At the r²SCAN level, Ca₂BiO₆As [No. 36] shows a pressure dependence ∂νi/∂P of the highest-frequency vibration of 4.3 cm-1/GPa, a −∂ln ν/∂ln V for the topmost phonon mode of 0.34 and a bulk modulus of 66 GPa. At the r²SCAN level, Ga₃Fe [No. 136] shows a pressure dependence ∂νi/∂P of the highest-frequency vibration of 4.6 cm-1/GPa, a −∂ln ν/∂ln V for the topmost phonon mode of 1.57, a smallest Gruneisen parameter of phonon modes at 50 cm-1 and above of -0.7 and a bulk modulus of 117 GPa. At the r²SCAN level, epsilon-Mn₄N shows a pressure dependence ∂νi/∂P of the highest-frequency vibration of 7.6 cm-1/GPa, a −∂ln ν/∂ln V for the topmost phonon mode of 1.64, a smallest Gruneisen parameter of phonon modes at 50 cm-1 and above of 0.36 and a bulk modulus of 129 GPa. Experiment gives PbO (P4/nmm) a bulk modulus of 23.1 GPa (powder, high-pressure X-ray diffraction). According to r²SCAN+rVV10, α-PbO [No. 129] has a pressure dependence ∂νi/∂P of the highest-frequency vibration of 5.5 cm-1/GPa, a −∂ln ν/∂ln V for the topmost phonon mode of 0.29, a smallest Gruneisen parameter of phonon modes at 50 cm-1 and above of -0.37 and a bulk modulus of 23 GPa. According to r²SCAN, KNaTeO₃·3H₂O [No. 159] has a pressure dependence ∂νi/∂P of the highest-frequency vibration of 3.1 cm-1/GPa, a −∂ln ν/∂ln V for the topmost phonon mode of 0.03, a smallest Gruneisen parameter of phonon modes at 50 cm-1 and above of -0.21 and a bulk modulus of 29 GPa. When SnBaO3 (Pm-3m) is measured, the bulk modulus is 178 GPa (cubic perovskite, powder, high-pressure x-ray diffraction). According to r²SCAN, cubic SnBaO₃ has a pressure dependence ∂νi/∂P of the highest-frequency vibration of 9.3 cm-1/GPa, a −∂ln ν/∂ln V for the topmost phonon mode of 2.40, a smallest Gruneisen parameter of phonon modes at 50 cm-1 and above of 1.0 and a bulk modulus of 158 GPa. At the r²SCAN+rVV10 level, CdZnSe2 [P-4m2] shows a pressure dependence ∂νi/∂P of the highest-frequency vibration of 7.3 cm-1/GPa, a −∂ln ν/∂ln V for the topmost phonon mode of 2.17, a smallest Gruneisen parameter of phonon modes at 50 cm-1 and above of -2.4 and a bulk modulus of 60 GPa. According to r²SCAN, CuInO₅P [No. 62] has a pressure dependence ∂νi/∂P of the highest-frequency vibration of 4.0 cm-1/GPa, a −∂ln ν/∂ln V for the topmost phonon mode of 0.50, a smallest Gruneisen parameter of phonon modes at 50 cm-1 and above of -14.1 and a bulk modulus of 142 GPa. According to r²SCAN, TaGaSr₂O₆ [No. 87] has a pressure dependence ∂νi/∂P of the highest-frequency vibration of 6.0 cm-1/GPa, a −∂ln ν/∂ln V for the topmost phonon mode of 1.27, a smallest Gruneisen parameter of phonon modes at 50 cm-1 and above of 0.74 and a bulk modulus of 180 GPa. At the r²SCAN level, ZnSe₂O₅ [No. 60] shows a pressure dependence ∂νi/∂P of the highest-frequency vibration of 3.0 cm-1/GPa, a −∂ln ν/∂ln V for the topmost phonon mode of 0.23, a smallest Gruneisen parameter of phonon modes at 50 cm-1 and above of -2.1 and a bulk modulus of 69 GPa. According to r²SCAN+U+rVV10, Mn(H₂PO₄)₂·2H₂O [No. 14] has a pressure dependence ∂νi/∂P of the highest-frequency vibration of -38.1 cm-1/GPa, a −∂ln ν/∂ln V for the topmost phonon mode of -0.48, a smallest Gruneisen parameter of phonon modes at 50 cm-1 and above of -1.16 and a bulk modulus of 43 GPa. According to r²SCAN, Ru₂EuAs₂ [No. 139] has a pressure dependence ∂νi/∂P of the highest-frequency vibration of 2.0 cm-1/GPa, a −∂ln ν/∂ln V for the topmost phonon mode of 0.46, a smallest Gruneisen parameter of phonon modes at 50 cm-1 and above of -0.5 and a bulk modulus of 63 GPa.